First-principles data

## γ-yttrium disilicate (P21/c)
RPBE results
calculated minimum vertical band gap: 5.263 eV

## lead telluride (PbTe) (P63/mmc)
B3PW91 results
remark: doubtful: the step to a band edge, which was taken from another method's bands, may not hold here
calculated minimum vertical band gap: 0.977 eV
experiment: PbTe (rocksalt, Fm-3m): smallest direct gap 0.32 eV (300 K)

## strontium titanate (SrTiO3) (Amm2), -1% biaxial strain in the (010) plane
GW (G₀W₀@PBEsol) results
calculated minimum vertical band gap: 4.094 eV
experiment: unstrained SrTiO3 (cubic perovskite): smallest direct gap 3.75 eV (Γ-Γ)

## BAl5As6 (Pmm2)
HSE06@PBE results
calculated minimum vertical band gap: 1.599 eV

## manganese phosphorus trisulfide (MnPS3) (C2/m), +2% biaxial strain in the (001) plane, other dimensions held
rev-vdW-DF2 results
calculated minimum vertical band gap: 1.152 eV
experiment: unstrained MnPS3 (C2/m): band gap 3.0 eV

## ZnGeO2 (Cmc21), at 4.5 GPa
HSE06@PBE results
calculated minimum vertical band gap: 3.166 eV

## HfZrN2Br2, atomically thin sheet, +3% uniaxial strain in its plane, at right angles to a shortest lattice vector
PBE results
calculated minimum vertical band gap: 2.155 eV

## anatase (titanium dioxide), at 12 GPa
PBEsol results
calculated minimum vertical band gap: 2.440 eV
experiment: TiO2 (anatase, I41/amd) at ambient pressure: smallest direct gap 3.5 eV